Computed values

BaCu2Se2 (Pnma)
functional: r²SCAN
volume: 22 A^3/atom
measured: volume 21.75 Å³/atom (diffraction)